Computed values

Calculations on Pb₃Mg₂S₄Se (Imm2) (+2% (001) biaxial strain) with DFT-PBEsol yield a calculated minimum direct band gap of 1.058 eV. In the lab, CdCl2 (R-3m) shows a band gap of 6.4 eV (single crystal, near-normal-incidence reflectance). Calculations on CdCl₂ (Fm-3m) with GW (G0W0@PBE) yield a calculated minimum direct band gap of 3.933 eV.